crystal  symmetry  case  theory  remark  theoretical bandgap [eV]  lab value
anatase titania(110) surface  I4₁/amd  thickness t = 4.0 Å  DFT (LDA)  -  1.8  bulk TiO2 (anatase, I41/amd): band gap 3.2 eV (bulk value)
ZrSn₂S₆  -  two-dimensional (2D) nanosheet  HSE03  -  1.7  -
indium sesquioxide (In₂O₃)  -  thin (0001)-oriented layer, ~10 Å thick  HSE06@PBE  -  2.8  -
aluminum nitride (AlN)  F4̄3m  (110) face, thickness t = 6.2 Å  LAK  -  3.0  bulk AlN (zinc blende, F-43m): band gap 5.34 eV (indirect)
CdTeMoO₆  P4̄2₁m  -  r2SCAN+rVV10  -  3.4  band gap 3.59 eV (tetragonal)
calcium iodide (CaI₂)  Pnnm  (001) face, thickness t = 6.8 Å  HSE06@PBE  -  4.5  bulk CaI2 (P-3m1): band gap 6.0 eV
HfZrSe₄  C2/m  two-dimensional (2D) nanosheet, thickness of 2 layers  PBE+D3(BJ)  -  0.3  -
TaNb₂C₃  P3̄m1  -  DFT (LDA)  -  0.0  -
zirconium oxide (ZrO₂)  P4₂/nmc  (100) face, thickness t = 14.3 Å  HSE06@PBE  doubtful: the cells may differ in a second way, such as a distortion that only some of them made, so their differences needn't come from the stated change  5.4  bulk ZrO2 (tetragonal, P42/nmc): band gap 5.8 eV
In2GaAlP4  Cm  -  DFT-PBEsol  -  1.2  Al0.25Ga0.25In0.5P (alloy, F-43m): band gap 2.25 eV (disordered alloy, at direct-indirect crossover composition)
cesium tetrabromoaluminate (CsAlBr₄)  Pnma  -  DFT (LDA)  -  3.9  -
Al₄InAs₃Sb₂  Cm  -  r2SCAN0  -  2.7  -
Y₂BiO₂(101) surface  I4/mmm  thickness t = 7.4 Å  DFT-r2SCAN  -  0.0  bulk Y2BiO2 (I4/mmm): band gap 0 eV (a metal, no gap)
Sn₃SSe₅  -  two-dimensional (2D) nanosheet  PBEsol+D3(BJ)  -  0.9  -
NiFe  P-6m2  (11-20) surface, 8.6 Å film  r2SCAN+rVV10  -  0.0  -
silver gallium oxide (AgGaO₂)  P3m1  (112̄0) face, thickness t = 7.7 Å  DFT (LDA)  -  0.8  bulk AgGaO2 (R-3m): optical gap 2.4 eV (powder, optical onset)
SrIn₂SbP  P6₃mc  -  HSE06@PBE  doubtful: the gap is so narrow that the bands may be crossed or inverted  0.1  -
Cs₅ClBr₄(100) surface  I4/m  thickness t = 16.9 Å  DFT-PBEsol  -  4.1  -
tetragonal barium tetrafluorostannate  -  two-dimensional (2D) nanosheet, thickness of 2 layers  PBE+D3(BJ)  -  3.5  -
Cu₂HfP₂(101̄1) surface  P3̄m1  thickness t = 8.6 Å  DFT-PBEsol  -  0.0  -
Ca2Sn  Pnma  (001) surface, 19.2 Å film  optB88-vdW  -  0.0  bulk Ca2Sn (Pnma): band gap 0.9 eV (298 K)
wurtzite indium(III) antimonide(112̄0) surface  -  thickness t = 4.7 Å  DFT (LDA)  -  1.4  bulk InSb (zincblende, F-43m): band gap 0.18 eV (298 K)
bcc niobium metal(111) surface  -  thickness t = 4.8 Å  rev-vdW-DF2  -  0.0  bulk Nb (Im-3m): band gap 0 eV (a metal, no gap)
PbSnSSe(112̄0) surface  R3m  thickness t = 8.4 Å  DFT (LDA)  -  0.9  -